DFT results

HSEsol run on NiPtCo₄ [No. 187] finished: volume = 12 Å³ per atom
HSE06+D3 run on C4H6O2 [P21/c], at 6 GPa finished: volume = 7 Å³ per atom [experiment: C4H6O2 (P21/c) at ambient pressure: volume 8.96 Å³/atom (180 K, diffraction)]